Simulation summary

formula; space group; case; measured; theory; remark; result
ScZrS; P4/nmm; -; -; r2SCAN; -; ΔH_f -1.36 eV atom⁻¹
MgPtIn; -; (110) slab, thickness t ≈ 11 Å; -; HSE06; -; calculated energy band gap 0.00 eV
Co2PtTe6; P-31m; (11-20) surface, film thickness 13.4 Å; -; HSE03; doubtful: it includes the strain energy of another functional's geometry; surface energy per unit area 0.79 J m-2
Sr2Bi2O5; P21/c; neutral O vacancy (site 2 of 3), 36-atom cell; -; HSE06; -; "calculated maximum bandgap in the neighbourhood of the Fermi energy 2.017 eV; calculated E_LUMO − E_HOMO 2.017 eV"
Cd4Zn3S6Se; R3m; neutral S vacancy (site 5 of 6), 42-site supercell; -; PBEsol; -; "calculated maximum bandgap in the neighbourhood of the Fermi energy 0.688 eV; calculated E_LUMO − E_HOMO 0.688 eV"
Sr2Pd4ZnSi3; P-4m2; -; -; HSE06; -; electronic density of states near the Fermi level (within about 0.4 eV) 0.414 states/eV per atom
Co4PdPt5Ni2; P1; -; -; r2SCAN; -; net magnetic moment μ 0.96 μ_B/atom
MgCdZnTe3; Cm; -; -; PBEsol; without LO-TO splitting; top zone-centre optical mode 254 1/cm
MgTeMoO6; P2_12_12; -; -; DD-r²SCANH; -; calculated energy band gap 4.86 eV
BaFe2P2O8; R-3; -; ordered moment = 5 μB (for Fe, powder neutron diffraction); vdW-DF-cx; -; largest local spin magnetic moment μ_spin 3.558 μ_B
Mg3Y3Pt2Al; P-62m; (10-10) surface, 12.9 Å film; -; r2SCAN; -; surface energy per unit area 1.25 J m-2
Y2CuS2Te2O14; P-1; -; -; HISS; doubtful; calculated maximum bandgap in the neighbourhood of the Fermi energy 5.191 eV